DFT results

Task: estimate the rSCAN result for ordered Ga0.5Al0.5N (space group #156) (remark: doubtful: it includes the strain energy of another functional's geometry).
Answer: energy per atom referenced to the Cm structure 2.86 meV/atom

Task: estimate the r²SCAN result for a sheet of As2Te3.
Answer: directional harmonic mean hole mass ⟨1/mh*⟩⁻¹ 0.244 m_e

Q: What does PBEsol give for Bi2O3 (space group Fdd2) (+1% biaxial strain in the (010) plane)?
A: The length of lattice vector a is 10.97 Å, the unit cell dimension b is 16.82 Å, the lattice parameter c is 3.589 Å, the volumetric mass density is 9.345 g/cm³, the average distance from each atom to its closest neighbor is 2.210 Å and the shortest bond length from O to its first coordination sphere is 2.206 Å.
As measured, unstrained Bi2O3 (α (bismite), P21/c) has a density of 9.371 g/cm³ (298 K, X-ray density).

Q: What does PET-MAD-S 1.6+D3(BJ) (machine-learned potential) give for TaScCl8 (space group #3) (applied [010]–[100] shear of +4.5%)?
A: The E(ε) − E(0) is 1.942 meV/atom and the shear stress is 0.528 GPa.

Q: What does PBE give for AlCuAg (space group #156) (+2.4% strain applied along the [0001] axis)?
A: The computed energy gap is 0.00 eV.

Q: What does rVV10 give for SnGeSb4Se8 (space group #12)?
A: The average first-shell bond length around the Se site is 2.958 Å.

Task: estimate the PBE result for CoPtSmGe2 (space group #129).
Answer: ΔHf -0.73 eV atom⁻¹

Task: estimate the PET-OMAD-S (machine-learned potential) result for ZnIn2Te4 (space group I-4) (-1% biaxial strain in the (001) plane).
Answer: V/N 32.3 Å³ per atom

Task: estimate the PBEsol result for Be (space group #194).
Answer: density of states N(E) averaged over approximately EF ± 0.2 eV 0.067 states/eV per atom, VRH shear modulus G 157.4 GPa, Young's modulus E in the Hill approximation 331.8 GPa, elastic constant C11 309.6 GPa, elastic constant C12 32.20 GPa and elastic constant C13 13.13 GPa
Experimentally, it has a shear modulus of 147 GPa, a Young's modulus of 303 GPa (fiber), a C11 of 292.3 GPa (hcp, single crystal), a C12 of 26.7 GPa (hcp, single crystal) and a C13 of 14 GPa (hcp, single crystal, 298 K).

Task: estimate the r2SCAN+D3(BJ) result for Bi2Y2Se3Te3 (space group #8) (under biaxial strain of -3% in the (100) plane).
Answer: directional harmonic mean hole mass ⟨1/mh*⟩⁻¹ 0.544 m_e, E(ε) − E(0) 15.94 meV/atom and mean in-plane stress (negative in compression) -2.781 GPa

Task: estimate the SevenNet-0 (machine-learned potential) result for MnPtCo6 (space group #123).
Answer: VRH shear modulus G 53.91 GPa, Young's modulus E in the Hill approximation 145.9 GPa, elastic constant C11 215.3 GPa, elastic constant C12 155.7 GPa, elastic constant C13 138.6 GPa and elastic constant C33 202.0 GPa

Q: What does HSE06 give for ZnMg2O3 (space group #186)?
A: The computed minimum direct energy gap is 3.834 eV.

Task: estimate the PBE0 result for PbGeSi4N8 (space group #82).
Answer: computed energy gap 3.77 eV

Task: estimate the vdW-DF2 result for 2H-WTe2 (under biaxial strain of -3% in the (0001) plane).
Answer: computed energy gap 0.83 eV
Measurements on WTe2 (6-layer polytype, Pmn21) find a band gap of 0.03 eV (film, doped, 2 layers, 10 K, ARPES).

Q: What does PBE+D3(BJ) give for SnHfS3Se (space group #156)?
A: The ΔHf is -1.02 eV atom⁻¹.

Q: What does PET-OMat-S (machine-learned potential) give for MnHfBa2O6 (space group #123) (remark: not the ground state)?
A: The V/N is 13.9 Å³ per atom.

Q: What does PBEsol give for Ca3SiS (space group #156) (remark: doubtful)?
A: The static relative permittivity is 21.5.

Task: estimate the PET-OMat-S (machine-learned potential) result for V2S5 (space group #65) (P2/m starting geometry).
Answer: ΔHf -0.39 eV atom⁻¹

Q: What does PBE give for Bi8AuPd (space group #21) (-1.5% strain applied along the [010] axis)?
A: The density of states N(E) averaged over approximately EF ± 0.2 eV is 0.558 states/eV per atom.

Q: What does HSE06 give for a freestanding sheet of PbSe (-0.5% in-plane uniaxial strain perpendicular to the shortest lattice vector)?
A: The electron affinity is 3.01 eV.

Q: What does PBE give for Al2AsSb (space group P-4m2)?
A: The elastic constant C13 is 42.57 GPa, the elastic constant C33 is 90.15 GPa and the elastic constant C44 is 43.98 GPa.

Q: What does PBE give for SnZnCTe (space group #24)?
A: The ΔHf is 0.45 eV atom⁻¹.

Q: What does r2SCAN+D3(BJ) give for Mo3WS6Se2 (space group #8) (+4.5% biaxial strain in (100), no Poisson relaxation)?
A: The computed minimum direct energy gap is 0.943 eV.

Task: estimate the RPBE result for layered MnLi2O3 (+1.5% strain applied along the [100] axis) (remark: not the ground state).
Answer: magnetization M 0.50 μB/atom